With DFT (r2SCAN), we obtain for orthorhombic HfO₈Ti₂V [C222] (+1.6% biaxial strain in (100), no Poisson relaxation) a largest spin moment on one atom of 0.952 μB, an energy relative to the unstrained cell of 6.965 meV/atom and a mean in-plane stress, positive in tension of 6.154 GPa.
Calculations on RuCoO3 [R-3] with hybrid DFT (HSE06) yield a largest spin moment on one atom of 0.867 μB.
With SCAN, we obtain for rhombohedral AgF₆Ru [R3̄] (uniaxial [0001] strain of +1.2%) (remark: doubtful: the run may have ended in a false, metastable or unconverged electronic or spin state) a largest spin moment on one atom of 0.370 μB.
With DFT-PBEsol, we obtain for hexagonal gadolinium fluoride [P6₃/mmc] (remark: doubtful) a largest spin moment on one atom of 6.822 μB.
Calculations on hexagonal Mo₃S₈V [P6̄m2] (-0.75% isotropic strain within the (0001) plane) with HSE06+D3(BJ) yield a largest spin moment on one atom of 1.086 μB.
In experiments on unstrained Pd2Si2U (I4/mmm), the ordered moment is 1.96 μB (powder, for U, 4.2 K, neutron diffraction). With DFT-PBEsol, we obtain for tetragonal Pd₂Si₂U [I4/mmm] (+1.2% isotropic strain within the (001) plane) (remark: doubtful: the result may have an error that comes from the set-up or the analysis) a largest spin moment on one atom of 1.886 μB.
Calculations on monoclinic NbO₆Sr₂V [C2/m] (ferromagnetic (010) planes stacked antiferromagnetically) with DFT-PBEsol (remark: doubtful) yield a largest spin moment on one atom of 0.820 μB.
Experimentally, NiMoO4 (C2/m) at ambient pressure has an ordered moment of 1.62 μB (for Ni, 1.5 K, neutron powder diffraction). With PBEsol+U, we obtain for wolframite-type NiMoO4 [P2/c] (at 5 GPa) a largest spin moment on one atom of 1.711 μB.
In experiments on unstrained LiCrO2 (R-3m), the ordered moment is 2.68 μB (for Cr, neutron diffraction). Calculations on layered lithium chromium oxide [R3̄m] (uniaxial [0001] strain of +1.6%) with HSE03 (remark: not the ground state) yield a largest spin moment on one atom of 2.869 μB.
Calculations on rhombohedral Cl₆FeTl [R3̄] (magnetic ordering: UUD) with DFT (r2SCAN) yield a largest spin moment on one atom of 3.938 μB and an energy relative to the parallel start of -14.20 meV per Fe atom.
Calculations on Ca2FeTaO6 [P4/mmm] with DFT (r2SCAN) (remark: doubtful: the k-mesh, or the interpolation on it, may be too coarse) yield a largest spin moment on one atom of 3.999 μB.
Calculations on rhombohedral BiO₆OsSr₂ [R3̄] with TASK yield a largest spin moment on one atom of 2.328 μB.
Calculations on monoclinic MnO₆Y₂Zn [C2/m] (ferromagnetic (010) planes stacked antiferromagnetically) with DFT-PBEsol yield a largest spin moment on one atom of 2.389 μB and an energy relative to the ferromagnetic start of 4.32 meV per Mn atom.
Calculations on trigonal CrO₆RbTe [P312] (at 5 GPa) with DFT-PBEsol yield a largest spin moment on one atom of 0.974 μB.
Calculations on triclinic MoTe₆V₂ [P1̄] with hybrid DFT (HSE06) (remark: doubtful) yield a largest spin moment on one atom of 1.927 μB.
Calculations on TiVO4 [Pmc21] (on the lattice of NbVO4) with HSEsol yield a largest spin moment on one atom of 0.835 μB.
Calculations on RbMnBiCl6 [P312] with hybrid DFT (HSE06) yield a largest spin moment on one atom of 4.560 μB.
Calculations on orthorhombic Cd₂FeHgTe₄ [Pmm2] with N12 yield a largest spin moment on one atom of 3.010 μB.
Calculations on tetragonal O₇PbPr₂Sc₂ [I4/mmm] (at 4 GPa) with DFT (r2SCAN) yield a largest spin moment on one atom of 1.810 μB.
Calculations on tetragonal CrSe₄Zn₂ [P4̄2m] with r2SCAN+rVV10 yield a largest spin moment on one atom of 2.279 μB.
Calculations on tetragonal Ag₂CoS₄Sn [I4̄] with r2SCAN+rVV10 yield a largest spin moment on one atom of 2.349 μB.
Calculations on monoclinic Hf₂O₇V₂ [C2/m] with DFT (LDA) yield a largest spin moment on one atom of 1.887 μB.
Calculations on rhombohedral F₆MoSb [R3̄] (constrained to the MoBiF₆ lattice) with MGGAC yield a largest spin moment on one atom of 2.618 μB.
With HISS, we obtain for tetragonal Fe₆Ni₂PdPt [P4mm] (-4.5% isotropic strain within the (001) plane) a largest spin moment on one atom of 3.302 μB.